Computed values

[DFT-PBE] Cs4PtPd (space group R-3m) (remark: doubtful): orientationally averaged effective hole mass (harmonic average) = 2.835 m_0
[DFT-PBEsol] SrB6 (space group Pm-3m), -0.8% uniaxial strain along [110]: computed band gap = 0.00 eV [observed: unstrained SrB6 (cubic hexaboride (CaB6 type), Pm-3m): band gap 1.0 eV (20 K, ARPES)]
[DFT-PBEsol] HfNI, 2D slab, +2% biaxial strain in its plane (remark: without LO-TO splitting): maximum zone-center phonon frequency (no LO-TO splitting) = 660 cm^-1
[PET-MAD-S 1.6 (machine-learned potential)] Ir4CdAlB4 (space group C2/m) (remark: without LO-TO splitting): maximum zone-center phonon frequency (no LO-TO splitting) = 685 cm^-1